Simulation summary

| Crystal | Symmetry | Method | Remark | Theoretical energy band gap [eV] | observed |
|---|---|---|---|---|---|
| Sr5GeAs2 | Pbam | DFT (r2SCAN) | - | 0.51 | - |
| NaAl2Sb2O6F | R32 | hybrid DFT (HSE06) | - | 4.21 | - |
| Nb4VO12 | P1 | r2SCAN+U | - | 1.58 | - |
| Sr2WO4S | P-1 | DFT (r2SCAN) | - | 1.50 | - |
| MgAl2S4 | Pna21 | r2SCANh | - | 4.67 | MgAl2S4 (Pnma): optical gap 4.33 eV (at 13 K, by optical absorption, on a single crystal) |
| Co2TiIn | P4/mmm | DFT (r2SCAN) | - | 0.00 | - |
| TiMnH | P4/mmm | DFT (r2SCAN) | - | 0.00 | - |
| Sb2SeS2 | Pnma | HSE06+D3 | - | 1.41 | Sb2SeS2 (alloy, Pnma): band gap 1.42 eV (film, optical transmission) |
| Ni6CoMn8O23F | P1 | DFT (r2SCAN) | - | 0.83 | - |
| Mg3NTe2 | Pmm2 | r2SCAN+rVV10 | - | 1.26 | - |
| ScRu3Ge | P-6 | DFT (r2SCAN) | - | 0.00 | - |
| La2WO5(O2) | P212121 | r2SCAN+rVV10 | - | 2.52 | - |
| Nb5S8 | P312 | r2SCAN+rVV10 | - | 0.00 | - |
| CaMgCoSnS4 | I-4m2 | DFT (r2SCAN) | - | 0.00 | - |
| LaThMnCuP2O2 | P4/nmm | DFT (r2SCAN) | - | 0.00 | - |
| GaGe2As | R3m | DFT (r2SCAN) | - | 0.56 | - |
| KBC2O6 | I-42d | hybrid DFT (HSE06) | - | 7.18 | - |
| VSbF8 | Imm2 | r2SCAN+rVV10 | - | 0.73 | - |
| Nd2CuRuO6 | P21/c | DFT (r2SCAN) | 4f levels left out | 0.00 | - |
| Fe5O8 | Pmna | r2SCAN+U | - | 0.48 | - |
| PtTiO4 | Cmmm | r2SCANh | - | 0.98 | - |
| LaAlSiS5 | P21/c | r2SCAN+rVV10 | - | 2.34 | - |
| hexagonal-diamond Ge | P63/mmc | hybrid DFT (HSE06) | - | 0.39 | - |
| MgZn3S4 | I4/mmm | DFT (r2SCAN) | - | 0.21 | Zn0.75Mg0.25S (alloy, P63mc): band gap 3.95 eV (film, 300 K, optical transmission) |
| AlSeF7 | P3 | hybrid DFT (HSE06) | - | 7.67 | - |
| tetragonal thallium indium diselenide | I4/mcm | G0W0 with spin-orbit coupling | - | 1.32 | band gap 1.22 eV (single crystal, 300 K, indirect) |
| Hf3Fe2CuSn3 | P-62m | DFT-PBEsol | - | 0.00 | - |
| AlB3C3 | P21/c | hybrid DFT (HSE06) | - | 2.09 | - |
| Nb2SiO | P4/mmm | DFT (r2SCAN) | - | 0.00 | - |
| LuMoO4F | P21/c | DD-r2SCANH with spin-orbit coupling | - | 6.74 | - |
| SiS3 | P-1 | r2SCAN+rVV10 | - | 2.89 | - |
| CsLaFe12O20 | F23 | hybrid DFT (HSE06) | - | 3.94 | - |